Simulation summary

With PBE+D3(BJ), we obtain for Br2 Cd1 Cl6 Zn3 (space group P3m1, No. 156) an electron band mass of 0.36 m_0. With DFT-r2SCAN, we obtain for Ir-site Au (site 2 of 2) in Ir3 V1 (space group I4/mmm, No. 139) (1 out of 24) a substitution energy E_sub of 1.20 eV. With optB88-vdW, we obtain for a chalcopyrite zinc tin antimonide(110) slab (4.4 Å thick film) (remark: doubtful: it includes the strain energy of another functional's geometry) a surface energy γ of 0.53 J/m². Calculations on ordered Mg₀.₇₅Zn₀.₂₅F₂ (space group Immm, No. 71) with DFT-r2SCAN yield a direction-averaged optical dielectric constant of 2.057 and a n_∞ (orientational average) of 1.434. Calculations on a (100) slab of Au (gold) (space group I4/mmm, No. 139) (11.9 Å thick film) with DFT-PBE (remark: doubtful: it includes the strain energy of another functional's geometry) yield a surface energy γ of 0.93 J/m². Experimentally, Au (Fm-3m) has a mean surface energy of 1.39 J/m² (polycrystal). Calculations on Ru-site Al in B20 ruthenium monosilicide (Al doping level: 12.5%) with DFT-PBEsol yield an a-axis length of 4.696 Å, an avg. dopant–NN distance (13 neighbors) of 2.678 Å and a volumetric strain based on volume per atom of 0.363 %. Calculations on a neutral Pb-on-Te antisite in PbCdTe2 (space group R-3m) (28-atom cell, from the pure elements) with DFT (LDA) yield an energy of formation of 1.45 eV. Calculations on the (001) surface of CoAl5 (space group P2/m) (19.4 Å film) with DFT-PBE yield a density of electronic states g(E) within roughly 0.2 eV on either side of the Fermi level of 0.491 states/eV per atom. With DFT-PBE, we obtain for a neutral Al vacancy defect (next to 1 As and 3 P) in ordered AlP₀.₅As₀.₅ (space group R3m, No. 160) (28-atom supercell under -1% (0001) biaxial strain ({111} of the parent cubic lattice)) (remark: doubtful: the moment doesn't fit the electron count, so bands are partly filled on this k-mesh) a total magnetization of the cell of 1.645 μB and a maximum site-projected spin moment of 0.112 μB. Calculations on Co3 Fe2 (space group I4/mmm, No. 139) with PET-OMat-S (machine-learned potential) yield a V/N of 11.4 Å³ per atom. With DFT-PBEsol, we obtain for Al1 Ga2 P4 Sc1 (space group I2₁2₁2₁, No. 24) a formation energy of -0.52 eV atom⁻¹. Calculations on S-site P (next to 1 Nb and 2 Zr) in Hf1 Nb1 S6 Zr1 (space group Cm, No. 8) (P doping level: 16.7%) with PBE+D3(BJ) yield a density of electronic states g(E) within roughly 0.4 eV on either side of the Fermi level of 0.181 states/eV per atom. Calculations on Pd3Hg (space group P63/mmc) with DFT (LDA) yield a formation energy of -0.16 eV atom⁻¹. With PW91, we obtain for a Co1 Pt1 Si2(010) slab (space group Pmc2₁, No. 26) (17.7 Å thick film) (remark: doubtful: it includes the strain energy of another functional's geometry) a surface energy γ of 1.97 J/m². With DFT-r2SCAN, we obtain for a chalcopyrite cadmium tin arsenide(110) slab (space group I4̄2d, No. 122) (8.6 Å thick film) an ionization potential (IP) of 5.17 eV. Calculations on Ta-site Nb in S4 Ta1 W1 (space group P6̄m2, No. 187) (1 out of 4) with DFT-PBE (remark: doubtful: it includes the strain energy of another functional's geometry) yield a substitution energy E_sub of 0.07 eV. With DFT-PBEsol, we obtain for ordered AlP₀.₄As₀.₆ (space group R3m, No. 160) a directionally averaged hole effective mass (harmonic mean) of 0.310 m_0, a G_Hill of 41.82 GPa, a polycrystalline Young's modulus (Hill) of 106.4 GPa, an elastic stiffness c11 of 141.9 GPa and an elastic stiffness c12 of 50.23 GPa. With GW (G0W0 from PBE), we obtain for tetragonal CsAgCl₂ a calculated VBM–CBM gap of 4.04 eV. Experimentally, CsAgCl2 (Cmcm) has an optical gap of 4.17 eV (powder, UV-vis spectrum). Calculations on Zn5S3SeTe (space group Imm2) with DFT-PBE yield a V/N of 22.6 Å³ per atom. With DFT-r2SCAN, we obtain for a C2 N1 Ta6(112̄0) slab (space group P312, No. 149) (5.4 Å thick film) a density of electronic states g(E) within roughly 0.2 eV on either side of the Fermi level of 0.721 states/eV per atom. With DFT-PBEsol, we obtain for Ba1 Hf1 O6 Pb1 Sr1 (space group Pmmm, No. 47) a frequency of the highest optical mode at Γ in the computed cell of 762.7 cm^-1. Calculations on a Br4 Tl1 Y1(010) slab (space group Cmmm, No. 65) (5.2 Å thick film) with DFT-PBEsol yield an electron affinity (EA) of 3.21 eV. Calculations on ordered Sn₀.₂₅Ge₀.₃₇₅Si₀.₃₇₅ (space group P1, No. 1) with DFT-PBEsol yield a density of electronic states g(E) within roughly 0.4 eV on either side of the Fermi level of 0.070 states/eV per atom. With DFT-PBEsol, we obtain for Ag17 Cd1 Na9 (space group P6̄2m, No. 189) an a-axis length of 8.423 Å and a cell length c of 8.439 Å. Calculations on substitutional B in 2H-silver (1 out of 36) with DFT-r2SCAN yield an a-axis length of 2.908 Å, a cell length c of 4.756 Å, an avg. dopant–NN distance (12 neighbors) of 3.006 Å and a volumetric strain based on volume per atom of 0.075 %. With DFT-PBE, we obtain for a neutral N vacancy defect in As1 Ga1 In1 N1 (space group P3m1, No. 156) (36 atoms per supercell, pure elements as reference) an energy of formation of 0.92 eV. With DFT-r2SCAN, we obtain for Al1 Cu1 Sc2 (space group P4/mmm, No. 123) a V/N of 18.4 Å³ per atom. Calculations on niccolite (nickel arsenide) with SevenNet-0 (machine-learned potential) yield a V/N of 14.4 Å³ per atom. Experimentally, it has a volume of 14.07 Å³/atom (diffraction). Calculations on a C2 Hf1 Si1(112̄0) slab (space group R3m, No. 160) (8.2 Å thick film) with SevenNet-l3i5 (machine-learned potential) (remark: doubtful: the cell, or its vacuum, may be too small for this result) yield a surface energy γ of 1.11 J/m². With DFT (LDA), we obtain for Mo1 S2 Se2 Sn1 (space group P3m1, No. 156) a density of electronic states g(E) within roughly 0.4 eV on either side of the Fermi level of 0.257 states/eV per atom. With DFT (LDA), we obtain for a sheet of AgSbBr4 (space group P2/m) (3 layers) a calculated minimum vertical band gap of 1.252 eV. With DFT-PBEsol, we obtain for the (11-20) surface of InF3 (space group R-3c) (13.5 Å film) a mean nearest-neighbour distance of 2.046 Å, a height difference between the highest and lowest nuclei in the film of 13.67 Å and a separation of the closest pair of atoms of 1.928 Å.